Computed values

With r²SCAN+rVV10, we obtain for ordered Hf0.25Zr0.75S2 (P-43m) a theoretical band gap of 1.26 eV.

Calculations on magnesium telluride (Fm-3m) with GW (G0W0@PBE) yield a theoretical band gap of 1.20 eV. In experiments on MgTe (F-43m), the band gap is 3.67 eV (2 K).